crystal & symmetry & case & functional & remark & volume [A^3/atom] & measured \\
\hline
KNa2As & Fm-3m & - & SCAN & - & 24 & - \\
Ti6Hf2NbIn3 & Cmmm, #65 & - & HISS & - & 19 & - \\
SrCaLi & P4/nmm, #129 & - & r²SCAN & - & 42 & - \\
RuCu3 & Cmmm, #65 & - & TPSS & - & 12 & - \\
CaTiIr & P4/nmm, #129 & - & LDA & - & 21 & - \\
Sn4SiGe5 & Cm & - & PET-OMat-S (machine-learned potential) & - & 28 & - \\
In2BC2 & I4/mmm, #139 & - & HSE12 & - & 13 & - \\
BaBi2ZrO6 & R-3 & at 3 GPa & r²SCAN & - & 17 & - \\
HfZrMoRh & P4mm, #99 & at 6 GPa & LDA & - & 16 & - \\
ordered Zn0.6Hg0.4Te & R3m, #160 & - & PET-MAD-S 1.6 (machine-learned potential) & - & 31 & - \\
strontium oxide & P63/mmc, #194 & starting from the P63/mmc structure & r²SCAN & - & 20 & SrO (Fm-3m): volume = 17.18 Å³/atom (diffraction) \\
NbO-type tungsten mononitride & - & biaxially strained by -1% in the (001) plane & HSE06 & - & 11 & unstrained WN (P-6m2): volume = 10.23 Å³/atom (diffraction) \\
TaSn & P213, #198 & - & r²SCAN & - & 20 & - \\
AgIn2 & R-3m, #166 & - & HSE06 & - & 23 & AgIn2 (I4/mcm): volume = 22.17 Å³/atom (diffraction) \\
Ga3AlP2Sb2 & R3m & - & r2SCAN+SOC & - & 25 & - \\
1T-HfS2 & P-3m1 & - & rVV10 & - & 23 & - \\
TiPd2 & I4/mmm & +3% uniaxial strain along [100] & PBEsol & - & 15 & - \\
Sn3Cu2In & P-6m2, #187 & - & r²SCAN & - & 22 & - \\
MnFeZnAl3 & I4/mmm, #139 & - & PET-OMat-S (machine-learned potential) & doubtful: it relaxed to a cell whose proportions differ from the given one's by over 8% & 13 & - \\
Ta3AgAu2 & C2/m, #12 & - & PET-OMat-S (machine-learned potential) & - & 18 & - \\
B2Al4AsSb5 & P3m1 & - & vdW-DF3-opt1 & - & 24 & - \\
Ga2B3As3Sb2 & Imm2, #44 & - & PBEsol & - & 19 & - \\
AuCaBi & F-43m & - & r²SCAN & - & 27 & volume = 26.80 Å³/atom (diffraction) \\
matlockite-type bismuth oxide iodide & - & - & BEEF-vdW & - & 27 & volume = 24.34 Å³/atom (295 K, diffraction) \\